| Crystal | Space group | Case | Theory | Remark | Result | observed |
|---|---|---|---|---|---|---|
| LuNa2GaS4 | I-4 | - | hybrid DFT (HSE06) | - | softest optical mode frequency at q = 0 (negative if unstable) 86.55 1/cm | - |
| SrHg3Ga | I4mm | -0.75% uniaxial strain along [100] | DFT-PBEsol | - | mean atomic volume 24.5 Å³ per atom | - |
| SnSi5 | I-4m2 | +3% [001] uniaxial strain | hybrid DFT (HSE06) | - | calculated Eg (direct) 1.027 eV | - |
| V2NiPd5 | I4/mmm | - | DFT (LDA) | doubtful: it includes the strain energy of another functional's geometry | ΔEf -0.16 eV per atom | - |
| Sr2MgSb2 | Cmc21 | - | DFT (r2SCAN) | - | calculated Eg (direct) 1.486 eV | - |
| Al2B3N5 | I-4m2 | under 4 GPa pressure | hybrid DFT (HSE06) | - | calculated VBM–CBM gap 3.74 eV | - |
| Mg2CuSn | P4/mmm | - | DFT-PBEsol | - | softest optical mode frequency at q = 0 (negative if unstable) 73.85 1/cm; 300 K lattice-scattering resistivity in the basal plane 7.097 μΩ·cm; phonon resistivity ρph parallel to c at T = 300 K 9.237 μΩ·cm; λ 0.479; electronic mean free path at T = 300 K 11.45 nm | - |
| Y2Cu2Sn2Se5S | P1 | - | SevenNet-l3i5 (machine-learned potential) | - | isotropic shear modulus μ (Hill approximation) 16.35 GPa; VRH Young's modulus 42.05 GPa; maximum zone-centre vibrational frequency of the computational cell 251.2 1/cm; ΔE_mix vs. Ama2 YCuSnS3 and Ama2 YCuSnSe3 -1.664 meV atom⁻¹; polycrystalline Poisson's ratio ν (Hill average) 0.285; polycrystalline longitudinal sound velocity 3.143 km/s | - |
| MgTaIr2 | Pmmm | - | vdW-DF-C09 | - | ΔEf -0.55 eV per atom | - |
| NbZn2 | Immm | in the unit cell of NbPd2 | WC | - | DOS near EF (about ±0.2 eV) 1.011 states/eV per atom; mean Fermi velocity ⟨vF⟩ 2.990 10⁵ m/s | - |
| LaAlO3 (lanthanum aluminate) | Imma | in the unit cell of YAlO3 | DFT (r2SCAN) | without LO-TO splitting | highest optical phonon frequency at Γ 859 1/cm | - |
| GeSi2 | P-3m1 | - | PBEsol on HSE06 bands + spin-orbit coupling | doubtful | directionally averaged electron mobility at 300 K 1297 cm² V⁻¹ s⁻¹; electron mobility perpendicular to the c axis at 300 K 1318 cm² V⁻¹ s⁻¹; mobility of electrons parallel to the c axis at T = 300 K 1254 cm² V⁻¹ s⁻¹; mean mobility of electrons parallel to the strained plane at T = 300 K 1318 cm² V⁻¹ s⁻¹; μe at 300 K (⊥ strained plane) 1254 cm² V⁻¹ s⁻¹; isotropically averaged hole mobility (T = 300 K) 1292 cm² V⁻¹ s⁻¹ | - |
| AgTl2AlF6 | Fm-3m | - | SevenNet-l3i5 (machine-learned potential) | without LO-TO splitting | highest optical phonon frequency at Γ 524 1/cm | - |
| NaLi3Be2TeS3 | Cm | - | DFT (r2SCAN) | - | ΔEf -1.17 eV per atom | - |
| VMn2Si | Fm-3m | at 7.5 GPa | HISS | - | softest optical mode frequency at q = 0 (negative if unstable) 282.3 1/cm | - |
| In5Al3Sb8 | Cm | - | hybrid DFT (HSE06) | - | calculated Eg (direct) 0.936 eV | - |
| Al3GaN4 | P6_3mc | - | DFT-PBEsol | - | mean atomic volume 10.7 Å³ per atom | - |
| Ca2AuCuP2 | P-6m2 | (10-10)-plane biaxial strain: +0.5% | DFT (LDA) | - | DOS near EF (about ±0.2 eV) 0.218 states/eV per atom | - |
| CaAg3Si2 | P6/mmm | - | DFT-PBEsol | - | calculated VBM–CBM gap 0.00 eV | - |
| Ta5Ru3 | Cmmm | - | optB88-vdW | - | mean atomic volume 16.3 Å³ per atom | - |
| RuPt2Zn | I-4m2 | - | PET-OMat-S (machine-learned potential) | - | elastic tensor component C44 116.1 GPa; polycrystalline Poisson's ratio ν (Hill average) 0.331; polycrystalline longitudinal sound velocity 4.579 km/s; S-wave velocity of the polycrystalline material 2.303 km/s; Debye temperature (elastic) 313.9 K | - |
| AgNi2AlO4 | I-42m | (110)-plane biaxial strain: +1.2% | PBEsol+SOC | - | highest spin magnetic moment among all atomic sites 1.489 μB; magnitude of the largest atomic orbital magnetic moment 0.182 μB | - |
| SrGa4O7 | C2/c | -0.8% [001] uniaxial strain | hybrid DFT (HSE06) | - | length of lattice vector a 13.52 angstrom; lattice parameter b 9.256 angstrom; lattice constant c 5.673 angstrom; crystallographic density Dx 4.645 g/cm³; average nearest-neighbor distance ⟨dNN⟩ 1.878 angstrom; shortest center-to-vertex distance in the O coordination polyhedron 1.799 angstrom | SrGa4O7 (C2/c): a = 13.462, b = 9.22, c = 5.708 Å (powder XRD, on the paper's own axes) |
| Pt2CdAl | P4/mmm | - | hybrid DFT (HSE06) | doubtful | mean Fermi velocity ⟨vF⟩ 9.544 10⁵ m/s | - |